DFT results

[r2SCAN] Sc2Ni2SnSb in P-4m2: average volume per atom = 19.0 Å^3/atom
[r²SCAN+rVV10] NaThPb4 in P4/mmm: average volume per atom = 28.3 Å^3/atom
[r²SCAN+U] 2H-SrNiO3: average volume per atom = 11.9 Å^3/atom
[r2SCAN] Sr3SiO5 in I4/mcm: average volume per atom = 14.2 Å^3/atom [observed: Sr3SiO5 (P4/ncc): volume 14.45 Å³/atom (diffraction)]
[r²SCAN+rVV10] Ba2AgAlSi2 in P-4m2: average volume per atom = 25.8 Å^3/atom
[r²SCAN+rVV10] K3Bi7Se12 in P-3: average volume per atom = 33.2 Å^3/atom
[PBE] BaPtCd2 in Cmcm: average volume per atom = 26.7 Å^3/atom
[r²SCAN+rVV10] Na3AlBr6 in R-3: average volume per atom = 27.0 Å^3/atom
[r²SCAN+rVV10] AgTe3I in Pmna: average volume per atom = 34.1 Å^3/atom [observed: volume 33.55 Å³/atom (diffraction)]
[r²SCAN+rVV10] rock salt CsCl: average volume per atom = 41.5 Å^3/atom [observed: volume 43.24 Å³/atom (diffraction)]
[r2SCAN] Re3P7 in Im-3m: average volume per atom = 14.6 Å^3/atom
[r2SCAN] Sr2AlSbO6 in Fm-3m: average volume per atom = 11.7 Å^3/atom
[r2SCAN] CsBa2Pb3F11 in Cm: average volume per atom = 20.6 Å^3/atom
[PBE] Ca3Au4 in Pmma: average volume per atom = 25.0 Å^3/atom
[r2SCAN] TiFeRuSi in F-43m: average volume per atom = 12.3 Å^3/atom
[r²SCAN+U] TlMnSbO5 in P1: average volume per atom = 15.5 Å^3/atom